First-principles data

| Crystal | Space group | System | observed | Theory | Remark | Result |
|---|---|---|---|---|---|---|
| monoclinic Ge3CSi4O16 | No. 5 | - | - | PBE | - | formation energy per atom -2.07 eV atom⁻¹ |
| Tl2O (thallous oxide) | - | two-dimensional crystal | - | r2SCAN | - | electron affinity χ 3.75 eV |
| zinc-blende aluminum antimonide | - | - | volume = 28.86 Å³/atom (diffraction) | PBE | - | V/N 30.1 Å3/atom |
| MoSe2 | - | sheet | - | r2SCAN | - | ionisation energy 5.51 eV |
| ZrTe2 | C2/m | - | - | PBEsol | - | V/N 28.5 Å3/atom |
| rhombohedral ZnSiN2 (zinc silicon nitride) | No. 160 | (11-20) face, 7.7 Å film | - | HSE06@PBE | - | calculated direct band gap 2.500 eV |
| MoPI | P63mc | sheet, 5 layers | - | PBE+D3(BJ) | - | ⟨dNN⟩ 2.550 Å; geometric thickness (center to center of the outermost atoms) 28.32 Å; average layer-to-layer distance 6.202 Å |
| rhombohedral ScLa2AlO6 | No. 148 | - | - | LDA | - | density ρ 6.372 g/cm3; ⟨dNN⟩ 2.008 Å; length of lattice vector a 5.513 Å; cell length c 13.24 Å; average distance from La to its 6 nearest neighbors 2.548 Å |
| trigonal NbSn2S6 | No. 164 | - | - | PBE | doubtful: it includes the strain energy of another functional's geometry | formation energy per atom -0.55 eV atom⁻¹ |
| trigonal TiPI | No. 156 | two-dimensional crystal, 4 layers | - | LDA | doubtful | work function 3.84 eV |
| HfTiO4 | P2/c | (001) surface, 5.1 Å film | - | HSE06 | - | calculated direct band gap 4.458 eV |
| trigonal SnGe2 | No. 156 | (11-20) face, 8.5 Å film, hydrogen-capped | - | r2SCAN | - | ionisation energy 4.59 eV |
| BeGeAs2 | R3m | - | - | PET-OMAD-S (machine-learned potential) | - | formation energy per atom -0.12 eV atom⁻¹ |
| 2H-tantalum(IV) sulfide | No. 194 | - | - | LDA | - | DOS within ~0.2 eV of EF 0.764 states/eV per atom |
| monoclinic Sc5AlN6 | No. 10 | O substituting for N (O_{N}) (site 2 of 4), 1 in 12 | - | LDA | - | calculated energy separation between the highest filled and lowest empty states 0.000 eV; calculated largest spacing between adjacent energy levels near the Fermi level 0.206 eV |
| HfSnZr2O8 | - | sheet | - | HSE06 | - | electron affinity χ 4.69 eV |
| orthorhombic Ag2CuSn | No. 59 | - | - | PBE | without LO-TO splitting | highest Γ-point phonon frequency 158 1/cm |
| orthorhombic MgSiN2 | Pna21 | S substituting for N (site 1 of 2), 1 in 16 | - | PBEsol | doubtful | ΔE_sub 3.97 eV |
| Sc4AlCu3 | Im-3m | - | - | r2SCAN | - | DOS within ~0.4 eV of EF 0.685 states/eV per atom; mixing enthalpy with respect to Pm-3m ScCu and Pm-3m ScAl 20.03 meV/atom |
| monoclinic Na3WN3 | No. 9 | - | formation enthalpy = -358.7 kJ/mol (high-temperature calorimetry) | PBE | - | formation energy per atom -0.47 eV atom⁻¹ |
| cubic aluminium phosphide | - | (110) face, 13.5 Å film | - | PBE | - | ionisation energy 5.71 eV |
| trigonal ordered Mg0.75Zn0.25O | No. 156 | (11-20) face, 6.4 Å film | - | TPSS | - | ionisation energy 5.29 eV |
| trigonal Mn2VSbTe5 | No. 156 | - | - | PBE+D3(BJ) | - | magnetic moment 1.28 μ_B/atom |
| In2GaAl3N6 | P3m1 | neutral Ga-on-In antisite (site 1 of 2), 36-atom cell | - | HSE06@PBE | - | calculated largest spacing between adjacent energy levels near the Fermi level 1.971 eV; calculated energy separation between the highest filled and lowest empty states 1.971 eV |